First-principles data

rVV10 predicts that C2ZnN2S2 (P21/c) has a mean atomic volume of 17.8 A^3/atom.

PBEsol gives Zr2TiCu (P4/mmm, No. 123) a mean atomic volume of 18.1 A^3/atom.

HSE06 gives Pd2AuAl (P4/mmm, No. 123) a mean atomic volume of 15.2 A^3/atom.

LDA predicts that ReNCl4 (I4) (at 2 GPa) has a mean atomic volume of 19.1 A^3/atom.

HISS predicts that In3Al2N3Sb2 (R3m, No. 160) has a mean atomic volume of 19.3 A^3/atom.

In the lab, unstrained CdS (F-43m) shows a volume of 24.81 Å³/atom (diffraction). rVV10 gives rock salt CdS (Fm-3m, No. 225) (-0.5% isotropic strain within the (110) plane) a mean atomic volume of 20.9 A^3/atom.

HSE06 gives SrNb2Cu2 (I4/mmm, No. 139) a mean atomic volume of 20.3 A^3/atom.

PET-OMAD-S+D3(BJ) (machine-learned potential) predicts that NaLiCuPS4 (I-4, No. 82) (remark: doubtful: it relaxed to a cell whose proportions differ from the given one's by over 8%) has a mean atomic volume of 18.0 A^3/atom.

In experiments on unstrained K2Te (Fm-3m), the volume is 45.15 Å³/atom (diffraction). r2SCAN-L predicts that K2Te (Fm-3m) (+3% uniaxial strain along [001]) has a mean atomic volume of 45.4 A^3/atom.

r2SCAN-L gives ordered Zr0.5Ti0.5N (C2/m, No. 12) a mean atomic volume of 11.0 A^3/atom.

HSE06 gives LaHS2 (P21/m, No. 11) (under uniaxial strain of -2% in the [100] direction) a mean atomic volume of 22.3 A^3/atom.

SevenNet-0 (machine-learned potential) predicts that Co3Al2Si (P4/mmm) has a mean atomic volume of 11.3 A^3/atom.